First-principles data

r2SCAN+rVV10 gives Ca₆Ga₂As₂Se₅ [No. 166] a formation energy of -1.80 eV per atom.
HSE06 gives Ba2HfTiO6 [Fm-3m] a formation energy of -3.34 eV per atom.
r2SCAN predicts that Rb(As₄O₆)(BF₄) [No. 216] has a formation energy of -1.93 eV per atom.
r2SCAN gives the Ni-Ga-Al compound Ni₂GaAl [No. 225] a formation energy of -0.52 eV per atom.
r2SCAN+rVV10 predicts that Ti₂Si₃Se [No. 63] has a formation energy of -0.77 eV per atom.
vdW-DF3-opt2 gives YGeTe [P-3m1] a formation energy of -0.86 eV per atom.
r2SCAN gives the magnesium zinc beryllium telluride MgZnBe₂Te₄ [No. 7] a formation energy of -0.61 eV per atom.
r2SCAN+U predicts that zinc-blende CoO has a formation energy of -1.23 eV per atom. Experiment gives CoO (Fm-3m) a formation enthalpy of -237.9 kJ/mol, or -1.233 eV/atom.
r2SCAN predicts that CaCu2SiS4 [I-42m] has a formation energy of -1.00 eV per atom.
r2SCAN gives TaS2Cl2 [Fddd] a formation energy of -1.18 eV per atom.
r2SCAN gives the lithium tantalum nitride Li₂Ta₃N₄ [No. 194] a formation energy of -1.15 eV per atom.
r2SCAN+rVV10 gives K₂ZnZrSe₃S [No. 6] a formation energy of -1.42 eV per atom.